Compound  Symmetry  Case  Theory  Remark  Magnetic moment [μB per atom]  experimental value
cobalt metagermanate (CoGeO$_{3}$)  R32, rhombohedral  AFM stacking of FM (10-10) layers  DFT-r2SCAN  -  0.0  -
potassium ferrate(VI) (K$_{2}$FeO$_{4}$)  Cmcm, orthorhombic  -  DFT-PBEsol  -  0.3  -
CoV  Pm-3m, cubic  -  v2-sregTM  -  1.0  -
C$_{14}$H$_{22}$CuN$_{4}$  P-1, triclinic  P = 1 GPa  SOGGA11  -  0.0  -
BiNiPd$_{6}$  P4/mmm, tetragonal  ε_[001] = +2%, uniaxial  WC  -  0.2  -
ferric iodide (FeI$_{3}$)  C2/m, monoclinic  -  DFT (LDA)  -  1.1  -
Fe$_{2}$RuTa  P4/mmm, tetragonal  -  PBEsol+SOC  -  0.6  -
MgMn4SeTe4  R3m  -  HLE17  -  2.0  -
Mn$_{6}$Zr$_{2}$B  Fm-3m, cubic  spin-parallel state  DFT-PBEsol  -  1.2  -
CuCa$_{2}$F$_{8}$  C2/m, monoclinic  +1% biaxial strain parallel to (010)  AM05  -  0.0  -
UCoGa  P-62m  +1.6% biaxial strain in the (0001) plane  DFT-r2SCAN  doubtful  0.5  unstrained UCoGa (P-62m): saturation moment per atom 0.2167 μB (spontaneous magnetization)
rutile vanadium(IV) oxide  -  [001]–[100] shear strain: +1.5%  DFT-PBEsol  -  0.3  -
C$_{4}$H$_{16}$Cl$_{4}$FeN$_{2}$  P2$_{1}$/c, monoclinic  P = 1 GPa  r²SCAN+rVV10  -  0.1  -
Al$_{2}$FeSc  Cmcm, orthorhombic  in the ferromagnetic phase  optPBE-vdW  -  0.0  -
Ag$_{6}$Au$_{2}$Mn  P-1, triclinic  ε_[100] = +2%, uniaxial  DFT-HSE06  -  0.5  -
NpNi2Ge2  P4/mmm  +1.5% uniaxial strain along [001]  DFT (LDA)  -  0.0  -
ReMnSr$_{2}$O$_{6}$  Fm-3m, cubic  P = 8 GPa  DFT-r2SCAN  doubtful  0.1  ReMnSr2O6 (double perovskite, P21/c) at ambient pressure: saturation moment per atom 0.28 μB (4.2 K, at 5 T)
CaAu3Ni2  P6/mmm  on the lattice of BaAu3Ni2  vdW-DF-cx  -  0.0  -
MnPtBi2O8  Cmmm  -  DFT-r2SCAN  -  0.3  -
Co2Ni2Cu3  Imm2  -0.5% uniaxial strain along [001]  DFT-r2SCAN  -  0.7  -
Fe2PdCo6  C2/m  -  DFT-PBEsol  -  1.7  -
Al$_{3}$Cu$_{8}$CoTi$_{4}$  P4/mmm, tetragonal  -  DFT-HSE06  doubtful: the cell isn't fully relaxed  0.4  -
Pu4YCo3  I4/mcm  -  PBEsol+SOC  -  2.2  -
FeZn6  Fm-3m  spins alternating (111) planes  DFT-PBEsol  -  0.0  -
Ba3HfMn2O9  P-3m1  +3% shear strain between [0001] and [11-20]  mBJ  -  0.0  -
Sn$_{2}$U  Cmmm, orthorhombic  -  DFT-r2SCAN  -  0.9  -
CeAs$_{5}$  P2$_{1}$/m, monoclinic  -  PBEsol+SOC  -  0.1  -
FeMn$_{3}$Nb$_{4}$  Pmmm, orthorhombic  -1.6% biaxial strain parallel to (010)  DFT-PBEsol  -  0.1  -
NiPd$_{2}$  I4/mmm, tetragonal  AFM stacking of FM (101) layers  DFT-PBEsol  -  0.0  -
In$_{4}$Ni$_{4}$Co$_{4}$Zr$_{3}$Hf  P-43m, cubic  -  LAK  -  0.5  -
CaFe5  P6/mmm  -  DFT (LDA)  -  1.9  -
Al$_{2}$Fe$_{6}$O  Fm-3m, cubic  120° spin configuration  AM05  -  0.0  -